Calculated properties

titanium aluminum carbide 312 MAX phase / PBEsol / lattice parameter a: 3.0506 Å / c: 18.5007 Å; vs measured: a = 3.079, c = 18.589 Å (polycrystal, Rietveld refinement)
(Mg, Zr)-codoped wurtzite AlN (12.5% and 12.5% of cation sites, respectively) with the dopants ordered into continuous columns parallel to c, supercell of Al<sub>36</sub>Mg<sub>6</sub>Zr<sub>6</sub>N<sub>48</sub>, σ<sub>ij</sub> = 0 for all components / PBEsol (remark: not checked against measurements) / lattice parameter a: 3.218 Å / lattice parameter c: 5.002 Å